DFT-PBEsol gives Bi2BaO4 (Cmcm) an atomic volume of 17.1 Å³ per atom.
PBEsol+DMFT predicts that TiSHI (R3m) has a maximum PM-phase persistent d-shell moment of 0.054 μB and a maximum equal-time d-shell moment of 1.524 μB.
DFT (r2SCAN) predicts that Ba2Rh2Si3Ge3 (C2) (-1.5% uniaxial strain along [001]) has a longest Si–X distance (X = first-shell neighbor) of 2.700 Å and a mean lateral strain ε_lat of 0.447 %.
DFT (r2SCAN) gives AlAgTe2 (I-42d) (+1.6% uniaxial strain along [110], other dimensions held) a strain energy E_s of 1.798 meV/atom and a uniaxial stress (+ tensile, − compressive) of 1.155 GPa.
DFT-PBEsol gives NiHfSrAs2 (I-4m2) a lowest ω_opt(Γ) (< 0 if imaginary) of 82.67 cm-1.
hybrid DFT (HSE06) predicts that Sn3Se2 (I4/mmm) has a calculated bandgap energy of 0.00 eV.
r²SCAN+SOC predicts that A15 Ti3Sb has a calculated bandgap energy of 0.00 eV. Experimentally, Ti3Sb (Pm-3n) has a band gap of 0 eV (a metal, no gap).
DFT (r2SCAN) gives ilmenite-type SnCaO3 a lattice parameter a of 5.516 Å, a lattice parameter c of 15.34 Å, a volumetric mass density of 5.099 g/cm^3, a mean nearest-neighbour (NN) spacing of 2.107 Å and a d_min(Sn–any atom) of 2.059 Å. Experimentally, it has a = 5.487, c = 15.287 Å (diffraction). Experimentally, SnCaO3 (perovskite type, Pnma) has a density of 5.572 g/cm³ (X-ray cell volume).
BEEF-vdW predicts that Ge3C (R-3m) has a ΔE_f of 0.56 eV per atom.
BLYP gives Nb5Fe (P4/mmm) (remark: doubtful) a magnetic moment per atom of 0.07 μ_B/atom.
DFT-PBEsol gives BaSr3CaO5 (Cm) a ΔE_f of -2.77 eV per atom.
DFT-PBEsol gives cubic HgTe (F-43m) (-1.2% biaxial strain in the (001) plane) a calculated bandgap energy of 0.00 eV. Measurements on unstrained HgTe (zincblende, F-43m) find a band gap of 0.0 eV (298 K, zero-gap, direct).
hybrid DFT (HSE06) gives V3Ti3C5N (P4/mmm) a DOS within ~0.4 eV of E_F of 0.340 states/eV per atom.
DFT (LDA) predicts that Zn2HgMgSe4 (I-42m) has a calculated bandgap energy of 0.91 eV.
MACE-MPA-0 (machine-learned potential) gives Bi2SiO5 (Cmc21) (-1% biaxial strain in the (100) plane) an atomic volume of 14.4 Å³ per atom.
rVV10 predicts that Nb2PtS4Se2 (C2/m) has a ΔE_f of -0.86 eV per atom.
DFT (LDA) predicts that AlCuAgIr (F-43m) has a DOS within ~0.2 eV of E_F of 0.345 states/eV per atom, an average Fermi velocity of 7.595 10⁵ m/s, a Hill shear modulus of 35.23 GPa, an isotropic Young's modulus in the Voigt–Reuss–Hill (VRH) scheme of 99.86 GPa, an elastic stiffness constant C11 of 202.9 GPa and an elastic stiffness constant C12 of 200.4 GPa.
BEEF-vdW predicts that Bi3GaIn2Cd3S3 (Cm) has a DOS within ~0.4 eV of E_F of 0.091 states/eV per atom.
r²SCAN-L predicts that Ga2CaSiN4 (I-42m) has a hole conductivity effective mass (directional harmonic mean) of 1.087 mₑ.
DD-RSH-CAM gives Sr2KO6I (R-3) (-1.5% biaxial strain in the (11-20) plane) a calculated min. direct gap of 7.578 eV.
DFT-PBEsol predicts that ZnSc3S (Pm-3m) has a DOS within ~0.2 eV of E_F of 0.558 states/eV per atom, a Hill shear modulus of 50.61 GPa, an isotropic Young's modulus in the Voigt–Reuss–Hill (VRH) scheme of 125.4 GPa, an elastic stiffness constant C11 of 208.7 GPa, an elastic stiffness constant C12 of 15.62 GPa and an elastic stiffness constant C44 of 31.84 GPa.
DFT (r2SCAN) predicts that SnGeSiO6 (P312) (-1.5% biaxial strain in the (0001) plane) has a lattice parameter a of 4.691 Å, a lattice parameter c of 4.451 Å, a volumetric mass density of 6.176 g/cm^3, a mean nearest-neighbour (NN) spacing of 1.815 Å, a shortest bond length from Sn to its first coordination sphere of 2.074 Å and a longest Sn–X distance (X = first-shell neighbor) of 2.074 Å.
DFT-PBEsol predicts that Cu3NbSe3Te (R3m) (remark: without LO-TO splitting) has an ω_max(Γ) of 312 cm-1.
SevenNet-l3i5 (machine-learned potential) predicts that AgLu3O6 (P-1) has a bulk modulus K of 146 GPa.
HISS predicts that MgO2 (Pa-3) (-4.5% biaxial strain in the (001) plane, other dimensions held) has a lowest ω_opt(Γ) (< 0 if imaginary) of 220.0 cm-1.
DFT-PBEsol gives InZn2Sc (P4/mmm) a calculated bandgap energy of 0.00 eV.
DFT-PBEsol predicts that Al5N2P2As (Imm2) has a low-frequency dielectric constant of 12.7.
DFT (r2SCAN) gives HgMgSe2 (P-4m2) a lattice parameter a of 4.315 Å, a lattice parameter c of 5.980 Å, a volumetric mass density of 5.709 g/cm^3, a mean nearest-neighbour (NN) spacing of 2.600 Å, a shortest bond length from Se to its first coordination sphere of 2.573 Å and a longest Se–X distance (X = first-shell neighbor) of 2.679 Å.
MACE-MPA-0 (machine-learned potential) predicts that Hg2CdMgTe4 (P-42m) has an atomic volume of 36.4 Å³ per atom.
HISS gives Zn2BaSb (P4mm) a DOS within ~0.2 eV of E_F of 0.449 states/eV per atom and an average Fermi velocity of 4.648 10⁵ m/s.
rigid-ion Morse (force field) predicts that Ruddlesden–Popper Ti3Sr4O10 (-0.8% biaxial strain in the (110) plane) has a strain energy E_s of 1.607 meV/atom and a mean in-plane stress (negative in compression) of -2.544 GPa.
PBEsol+DMFT gives Ti2N2S (I4/mmm) (on the lattice of Hf2N2S) a maximum PM-phase persistent d-shell moment of 0.000 μB and a maximum equal-time d-shell moment of 1.344 μB.